Computed values

When ScPt2Si3 (C2/m, No. 12) is calculated with r2SCAN meta-GGA, the electron occupation of the 3d subshell per scandium atom is 1.9, the centre of gravity of the occupied Sc 3d states with respect to the Fermi energy is -2.64 eV, the electron occupation of the 5d subshell per platinum atom is 8.9, the centre of gravity of the occupied Pt 5d states with respect to the Fermi energy is -4.73 eV, the electron occupation of the 3p subshell per silicon atom is 2.8 and the centre of gravity of the occupied Si 3p states with respect to the Fermi energy is -4.43 eV.
We ran r2SCAN meta-GGA on Mg6Ir2Pt (P-3m1, No. 164) and found that its Mg–Pt nearest-neighbor distance is 2.54 Å and its Mg–Ir nearest-neighbor distance is 2.64 Å.
We ran r2SCAN meta-GGA on Sc4PdAu3 (Pmmm) and found that its average Bader volume of Sc is 11.0 Å³, its average Bader volume of Pd is 25.4 Å³ and its average Bader volume of Au is 27.6 Å³.
We ran r2SCAN+rVV10 on Ca2As (Fm-3m, No. 225) and found that its electron occupation of the 4s subshell per arsenic atom is 1.8, its centre of gravity of the occupied As 4s states with respect to the Fermi energy is -11.34 eV, its electron occupation of the 4p subshell per arsenic atom is 4.9 and its centre of gravity of the occupied As 4p states with respect to the Fermi energy is -3.28 eV.
We ran r2SCAN meta-GGA on Sc2InSe (R-3m, No. 166) and found that its shear elastic modulus is 38.4 GPa, its Young's modulus is 98.2 GPa, its Poisson's ratio is 0.28, its mass density is 5.26 g/cm3, its bulk modulus B is 74.2 GPa and its universal anisotropy index A^U is 2.1.
When AgVWO6 (P-31c, No. 163) is calculated with r2SCAN meta-GGA, the electron eff. mass (ab plane) is 1.7 m₀ and the conduction-band effective mass along c is 16 m₀.
We ran r2SCAN meta-GGA on Pt3CuZn (C2/c, No. 15) and found that its real part of the dielectric function at 633 nm is -7.2 and its ε_2 at 633 nm is 22.
When VSb2Se4 (C2/m, No. 12) is calculated with HSE06 hybrid DFT, the computed band gap E_g is 1.21 eV.
When NaLiHfO3 (C2/c, No. 15) is calculated with r2SCAN meta-GGA, the average Bader volume of Na is 7.3 Å³, the average Bader volume of Li is 3.3 Å³, the average Bader volume of Hf is 10.1 Å³ and the average Bader volume of O is 15.4 Å³.
When Mg6AlBi (Amm2, No. 38) is calculated with r2SCAN meta-GGA, the Bi quadrupolar coupling magnitude is 87.7 MHz and the highest-frequency Bi NQR line is 13.6 MHz.
We ran r2SCAN meta-GGA on Li8Sb2Se (Immm, No. 71) and found that its EFG tensor eigenvalue V_zz for Sb is -4.91 ×10²¹ V/m², its EFG asymmetry parameter η at the Sb site is 0.21, its Sb quadrupolar coupling magnitude is 64.4 MHz, its highest-frequency Sb NQR line is 19.2 MHz, its EFG tensor eigenvalue V_zz for Se is 5.58 ×10²¹ V/m² and its EFG asymmetry parameter η at the Se site is 0.60.
We ran r2SCAN meta-GGA on tetragonal palladium monoxide and found that its volume is 12.5 Å^3/atom. In the lab, it shows a volume of 12.23 Å³/atom (diffraction).
When Hf3Mn (Immm, No. 71) is calculated with r2SCAN meta-GGA, the optical reflectivity R at 450 nm is 52 %, the optical reflectivity R at 550 nm is 52 %, the optical reflectivity R at 633 nm is 52 % and the optical reflectivity R at 650 nm is 52 %.
When La2Y2In (R-3m, No. 166) is calculated with r2SCAN meta-GGA, the hyperbolic bandwidth is 0.00 eV and the interband ε_2 averaged over 800–2500 nm is 35.
When Cr(HSeO3)(SeO3)·2H2O (Pc, No. 7) is calculated with r2SCAN+U+rVV10, the heat of formation is -1.22 eV atom⁻¹.
We ran r2SCAN meta-GGA on Ca3Au4Al2 (C2/m, No. 12) and found that its imaginary part of the dielectric constant due to interband transitions at 3 eV is 6.4 and its imaginary part of the dielectric constant due to interband transitions at 5 eV is 5.3.
We ran r2SCAN meta-GGA on LaY2Ni4Al2 (C2/m, No. 12) and found that its volume is 18.6 Å^3/atom.
We ran HSE06 hybrid DFT on SrZrGeO5 (C2/c, No. 15) and found that its computed band gap E_g is 5.49 eV.
When GdMg (P4/mmm) is calculated with r2SCAN meta-GGA, the electron occupation of the 5d subshell per gadolinium atom is 2.6, the centre of gravity of the occupied Gd 5d states with respect to the Fermi energy is -1.16 eV, the electron occupation of the 4f subshell per gadolinium atom is 7.0 and the centre of gravity of the occupied Gd 4f states with respect to the Fermi energy is -5.65 eV.
When Ta4Rh3 (P6/mmm, No. 191) is calculated with r2SCAN meta-GGA, the real part of the dielectric function at 633 nm is -0.76 and the ε_2 at 633 nm is 36.
We ran r2SCAN meta-GGA on Hf2Cu2Ga3 (C2/m) and found that its g(E_F) is 0.36 per eV per atom.
When SrPb2MnBr8 (P2/m, No. 10) is calculated with r2SCAN+U+rVV10, the Br 4p-band center vs. VBM (occupied states) is -1.78 eV.
We ran r2SCAN+U+rVV10 on TlWH2Cl8 (P-1, No. 2) and found that its m_e* at 8° from [01−1] is 1.1 m₀, its m_e* at 9° from [011] is 2.0 m₀ and its m_e* at 6° from the (100) plane normal is 13 m₀.
When RbLi4Ag3F12 (Im-3, No. 204) is calculated with r2SCAN meta-GGA, the EFG asymmetry parameter η at the Ag site is 0.04, the EFG tensor eigenvalue V_zz for F is 12.9 ×10²¹ V/m² and the EFG asymmetry parameter η at the F site is 0.21.